Task: estimate the DFT-PBEsol result for a neutral phosphorus antisite on the aluminum site (P_Al) in In3AlP3As (space group Pmm2, no. 25) (32-atom cell, from the pure elements).
Answer: ΔEf 2.7 eV

Q: What does r2SCAN+D3(BJ) give for Zr4N3(100) (space group I4/mmm, no. 139) (11.4 Å film)?
A: The theoretical bandgap is 0.0 eV.

Q: What does DFT-r2SCAN give for iron-site manganese (Mn_Fe) in KFeSe2 (space group C2/c, no. 15) (1 in 8)?
A: The net spin magnetic moment per cell is 0.998 Bohr magnetons and the maximum spin magnetic moment on a single atom is 3.512 Bohr magnetons.

Task: estimate the r2SCAN+SOC result for calcium-site barium (Ba_Ca) (next to 8 Ge and 4 Pt) in Ca2PtGe3 (space group P6/mmm, no. 191) (1 in 8) (remark: doubtful: it includes the strain energy of another functional's geometry).
Answer: substitutional energy 0.5 eV

Q: What does DFT-r2SCAN give for Sc5ZrRh4(110) (space group P4/mmm, no. 123) (4.5 Å film)?
A: The N(E) within ~0.2 eV of EF is 0.512 states/eV per atom.

Task: estimate the r2SCAN+rVV10 result for lithium-site sodium (Na_Li) (site 2 of 2) in wurtz-kesterite Li2CoSnS4 (1 in 8).
Answer: substitutional energy 0.4 eV

Measurements on TiPdGe (P-62m) find a volume of 15.52 Å³/atom (293 K, diffraction).
Task: estimate the mBEEF result for TiPdGe (space group P-62m, no. 189).
Answer: average volume per atom 15 Å3/atom

Q: What does DFT-PBEsol give for lithium-site magnesium (Mg_Li) (site 1 of 2) in wurtz-kesterite Li2ZnGeSe4 (1 in 8)?
A: The substitutional energy is 0.7 eV.

Task: estimate the DFT-r2SCAN result for Mo substituting for Cr in CrPO5 (space group Cc) (1 in 4) (remark: doubtful: two programs disagree under PBEsol).
Answer: substitutional energy -1.2 eV

Task: estimate the DFT-r2SCAN result for calcium monophosphide (CaP) (space group P-62m, no. 189).
Answer: energy at which optical absorption first reaches 10 per micrometre 2.085 eV, 589 nm reflectivity 32.77 %, n at 589 nm 3.594, optical extinction coefficient at a wavelength of 589 nm 0.528, n at 193 nm 1.341 and optical extinction coefficient at a wavelength of 193 nm 1.795

Q: What does DFT-r2SCAN give for SrSbO3 (space group R3, no. 146)?
A: The electron effective mass is 0.97 m_0.

Task: estimate the DFT (LDA) result for Sc2TaNbGe2(001) (space group P-4m2, no. 115) (14.7 Å film).
Answer: N(E) within ~0.2 eV of EF 0.910 states/eV per atom